Calculated properties

With r2SCAN meta-GGA, we obtain for N2 Nb1 V1 (space group P$\bar{6}$m2) an E$_f$ of -1.22 eV/atom.
Calculations on YScAlN3 (space group P3m1) with PW91 yield an E$_f$ of -1.50 eV/atom.
Calculations on Co2 Ru1 Ta1 (space group P4/mmm) with SevenNet-l3i5 (machine-learned potential) yield an E$_f$ of -0.23 eV/atom.
Calculations on In1 S2 Ta1 (space group P$\bar{6}$m2) with PET-OMat-S (machine-learned potential) yield an E$_f$ of -0.88 eV/atom.
With SCAN, we obtain for Ti2Pt2GeSi (space group P-4m2) (remark: doubtful: it includes the strain energy of another functional's geometry) an E$_f$ of -1.21 eV/atom.
Calculations on N4 Nb1 Ti3 (space group Cmmm) with r2SCAN meta-GGA yield an E$_f$ of -1.74 eV/atom.
Calculations on chalcopyrite Ga$_{0.5}$Al$_{0.5}$N with DFT-LDA (remark: doubtful: it includes the strain energy of another functional's geometry) yield an E$_f$ of -1.29 eV/atom.
Calculations on CsCl-type TiRu with DFT (PBEsol) yield an E$_f$ of -0.76 eV/atom. When it is measured, the formation enthalpy is -154 kJ/mol (calorimetry).
With optB88-vdW, we obtain for RuAl2 (space group Fddd) (remark: doubtful: it includes the strain energy of another functional's geometry) an E$_f$ of -0.66 eV/atom.
Calculations on Cu1 Ga2 Ir1 (space group P4/mmm) with PET-OMAD-S (machine-learned potential) yield an E$_f$ of -0.23 eV/atom.
With SCAN, we obtain for LiTlGe (space group F-43m) an E$_f$ of -0.16 eV/atom.
With DFT (PBEsol), we obtain for Al3 As4 Sb1 (space group P$\bar{4}$3m) an E$_f$ of -0.14 eV/atom.
Calculations on Hg1 Na2 S2 (space group I4/mmm) with PBEsol+D3 (remark: doubtful: it includes the strain energy of another functional's geometry) yield an E$_f$ of -0.83 eV/atom.
With DFT-LDA, we obtain for BaCd2P2 (space group P-3m1) an E$_f$ of -0.64 eV/atom.
With DFT-LDA, we obtain for rock-salt ScSb (space group Fm-3m) an E$_f$ of -1.03 eV/atom. Experiment gives ScSb (Fm-3m) a formation enthalpy of -224 kJ/mol (298 K, direct synthesis calorimetry).
Calculations on C4 Nb1 Ta2 V1 (space group P4/mmm) with DFT (PBE) yield an E$_f$ of -0.56 eV/atom.
With SevenNet-0 (machine-learned potential), we obtain for TaWMoN3 (space group P3m1) an E$_f$ of -0.54 eV/atom.
Calculations on Al3 Ru2 (space group I4/mmm) with r2SCAN meta-GGA yield an E$_f$ of -0.77 eV/atom.
With DFT (PBE), we obtain for Ag2In3 (space group P-3m1) (remark: doubtful: it includes the strain energy of another functional's geometry) an E$_f$ of 0.02 eV/atom.
With PET-OMat-S+D3(BJ) (machine-learned potential), we obtain for Sc4C3 (space group R-3m) an E$_f$ of -0.38 eV/atom.
With r2SCAN meta-GGA, we obtain for ordered Mg$_2$Sn$_{0.25}$Si$_{0.75}$ (space group Pm$\bar{3}$m) (remark: doubtful: it includes the strain energy of another functional's geometry) an E$_f$ of -0.20 eV/atom.
With PET-MAD-S 1.6 (machine-learned potential), we obtain for A15 Zr3Sn (space group Pm-3n) an E$_f$ of -0.43 eV/atom.
Calculations on Al2 C1 N1 Nb4 (space group P$\bar{3}$m1) with r2SCAN meta-GGA yield an E$_f$ of -0.72 eV/atom.
Calculations on MgZnTe2 (space group P63mc) with DFT (PBE) yield an E$_f$ of -0.58 eV/atom.
Calculations on Ag1 In1 Ni2 (space group Fm$\bar{3}$m) with DFT (PBEsol) yield an E$_f$ of -0.01 eV/atom.
With DFT (PBEsol), we obtain for lanthanum nickel borocarbide (space group I4/mmm) an E$_f$ of -0.47 eV/atom.
Calculations on AlB2-type niobium diboride with rev-vdW-DF2 yield an E$_f$ of -0.75 eV/atom. Experimentally, it has a formation enthalpy of -180 kJ/mol, or -0.622 eV per atom (give or take 0.016, one of five measurements, from −0.60 to −0.85 eV, at 298 K).
Calculations on Mo2 Ti1 (space group I4/mmm) with r2SCAN meta-GGA yield an E$_f$ of -0.15 eV/atom.
Calculations on ordered Hf$_{0.25}$Ti$_{0.75}$N (space group Pm$\bar{3}$m) with DFT (PBEsol) yield an E$_f$ of -1.93 eV/atom.
With DFT (PBEsol), we obtain for Au2 Mg1 Sc1 (space group Fm$\bar{3}$m) an E$_f$ of -0.77 eV/atom.
With r2SCAN meta-GGA, we obtain for NbZr3N4 (space group P4/mmm) an E$_f$ of -1.73 eV/atom.
Calculations on Al4 Co1 Ni3 (space group Im$\bar{3}$m) with DFT (PBEsol) yield an E$_f$ of -0.65 eV/atom.